Calculated properties

DFT (PBE) gives NaFeF4 in P-1 an average volume per atom of 13.9 Å^3/atom. When NaFeF4 (P21/c) is measured, the volume is 12.99 Å³/atom (diffraction).
DFT (r2SCAN) gives tetragonal NpTc$_{2}$ in I4$_{1}$/amd (remark: the magnetic order is undecided) a magnetic moment per atom of 0.98 μB per atom.
DFT (r2SCAN) gives omega-phase Ti a ΔH$_{f}$ of 0.00 eV atom⁻¹.
DFT (PBE) gives orthorhombic Co$_{2}$FeInSe$_{4}$ in I2$_{1}$2$_{1}$2$_{1}$ a ΔH$_{f}$ of -0.15 eV atom⁻¹.
r2SCAN+rVV10 predicts that monoclinic Cu$_{3}$PSeS$_{3}$ in Pc has a density of 4.66 g cm⁻³, a formation energy with respect to competing phases of 0 meV/atom and an atomization energy per atom of 3.82 eV atom⁻¹.
DFT (r2SCAN) gives Sr2H3 in P63/mmc a ΔH$_{f}$ of -0.51 eV atom⁻¹.
DFT (r2SCAN) predicts that tetragonal UHfN$_{2}$ in P4$_{2}$/mmc has a density of 14.12 g cm⁻³, a formation energy with respect to competing phases of 98 meV/atom, an atomization energy per atom of 7.05 eV atom⁻¹ and a density of states at the Fermi level of 0.60 per eV per atom.
DFT (r2SCAN) predicts that V2BS in P63/mmc has a density of 5.22 g cm⁻³, a formation energy with respect to competing phases of 284 meV/atom, an atomization energy per atom of 5.46 eV atom⁻¹ and a density of states at the Fermi level of 0.49 per eV per atom.
an optimally tuned hybrid with spin-orbit coupling predicts that Rb2CuTaS4 in C2 has a computed electronic band gap of 4.11 eV.
r2SCANh predicts that trigonal Sr$_{3}$CaTa$_{2}$O$_{9}$ in P$\bar{3}$m1 has a computed electronic band gap of 4.76 eV.
DFT (r2SCAN) predicts that IrSiP in Pmn21 has a density of 9.16 g cm⁻³, a formation energy with respect to competing phases of 82 meV/atom and an atomization energy per atom of 5.70 eV atom⁻¹.
HSEsol predicts that LiAlS2 in Pmc21 has a ΔH$_{f}$ of -1.42 eV atom⁻¹.
hybrid DFT (HSE06) gives orthorhombic NiSiS in Pca2$_{1}$ a computed E$_{g}$ (direct) of 1.20 eV.
r2SCAN+D4 gives rhombohedral Ge$_{2}$SbTe$_{2}$ in R3m a density of 6.07 g cm⁻³, a formation energy with respect to competing phases of 48 meV/atom and a density of states at the Fermi level of 0.00 per eV per atom.
DFT (r2SCAN) gives rhombohedral RbSrCuC$_{4}$ in R3m an average volume per atom of 27.5 Å^3/atom.
r2SCAN+rVV10 predicts that tetragonal TlInSe$_{2}$ in I$\bar{4}$m2 has a density of 6.91 g cm⁻³, a formation energy with respect to competing phases of 40 meV/atom and an atomization energy per atom of 3.23 eV atom⁻¹. As measured, TlInSe2 (tetragonal, I4/mcm) has a density of 7.18 g/cm³ (single crystal, 293 K).
DFT (r2SCAN) gives orthorhombic CuMnO$_{3}$ in Pnma an average volume per atom of 10.0 Å^3/atom.
DFT (r2SCAN) predicts that hexagonal Ta$_{2}$V$_{3}$Ge in P6$_{3}$/mmc has a density of 10.90 g cm⁻³, an atomization energy per atom of 5.92 eV atom⁻¹ and a density of states at the Fermi level of 1.14 per eV per atom.
r2SCAN+rVV10 predicts that Mg2Al2Se3S2 in P-3m1 has a computed band gap of the free-standing monolayer of 2.12 eV.
DFT (r2SCAN) gives rhombohedral BaSiF$_{6}$ in R$\bar{3}$m a clamped-ion permittivity ε$_{∞}$ computed with the r2SCAN functional of 2.17.
DFT (r2SCAN) gives hexagonal Tm$_{2}$Cu$_{3}$Be in P6$_{3}$/mmc (remark: 4f moments left out) a magnetic moment per atom of 0.00 μB per atom.
DFT (r2SCAN) gives tetragonal Sc$_{4}$OsSnBi$_{2}$ in P4/mmm an average volume per atom of 22.6 Å^3/atom.
r2SCAN+U+rVV10 predicts that tetragonal NiCoO$_{2}$ in P4/mmm has a ΔH$_{f}$ of -1.22 eV atom⁻¹.
r2SCAN+rVV10 predicts that Cs2Nb3Cl9 in C2/m has a magnetic moment per atom of 0.00 μB per atom.